First-principles data

vdW-DF-cx gives LuCoC2 [Amm2, no. 38] a formation energy of -0.42 eV/atom. BLYP predicts that FeV2O4 [Fd-3m, no. 227] has a formation energy of -2.07 eV/atom. rev-vdW-DF2 predicts that ferroelectric Sn2P2S6 has a formation energy of -0.41 eV/atom. HSE06+D3 gives cristobalite-type BPO4 [I-4, no. 82] a formation energy of -2.44 eV/atom. HSE06+D3 predicts that wurtz-stannite AgCd2GaS4 has a formation energy of -0.69 eV/atom. DFT-r2SCAN predicts that V2AlC MAX phase has a formation energy of -0.59 eV/atom. In the lab, it shows a formation enthalpy of -188 kJ/mol (give or take 0.037, at 298 K, from a reaction's equilibrium temperature). SCAN gives CrB [Cmcm] a formation energy of -0.38 eV/atom. In the lab, it shows a formation enthalpy of -78.9 kJ/mol, or -0.409 eV/atom (orthorhombic, 298 K). r²SCAN+rVV10 predicts that K3Ta2AsS11 [Cc, no. 9] has a formation energy of -0.98 eV/atom.